formula	space group	system	theory	remark	highest zone-center phonon [cm-1]	observed
orthorhombic cesium peroxide	#71	fixed RbO cell	r2SCAN meta-GGA	without LO-TO splitting	888	unstrained CsO (Immm): highest zone-centre phonon = 742 cm⁻¹ (by Raman scattering)
CeMg	Pm-3m	-	MS2	without LO-TO splitting	229	-
monoclinic CuCrWS$_{4}$	#10	-	MACE-MPA-0 (machine-learned potential)	without LO-TO splitting	414	-
Al2NP	P-6m2	-	PBE+D3(BJ)	without LO-TO splitting	716	-
CuTaO3	Cmcm	-	GGA-PBEsol	without LO-TO splitting	834	-
trigonal ordered Si$_{0.5}$Ge$_{0.5}$	#156	uniaxial strain ∥ [11$\bar{2}$0]: +3.6%	PET-OMat-S (machine-learned potential)	without LO-TO splitting	459	Si0.5Ge0.5 (diamond-type random alloy, Fd-3m): highest zone-centre phonon = 490 cm⁻¹ (film, 300 K, Raman scattering)
YIn2N3	P-3m1	-	GGA-PBEsol	without LO-TO splitting	562	-
orthorhombic WTiSi$_{2}$	#26	-	PET-OMat-S (machine-learned potential)	without LO-TO splitting	436	-
ε-titanium hydride	#139	-0.8% (001) biaxial strain	r2SCAN meta-GGA	without LO-TO splitting	1402	-
monoclinic ordered Hf$_{0.5}$Zr$_{0.5}$Se$_{2}$	#12	(100)-plane biaxial strain: +1.5%, cell clamped out of plane	PBE+D3(BJ)	without LO-TO splitting	229	-
orthorhombic Sr$_{2}$TaO$_{2}$S$_{2}$	#44	-	MACE-MPA-0 (machine-learned potential)	without LO-TO splitting	583	-
AlB2-type yttrium diboride	#191	(0001)-plane biaxial strain: +2%, cell clamped out of plane	PET-MAD-S 1.6 (machine-learned potential)	without LO-TO splitting	545	-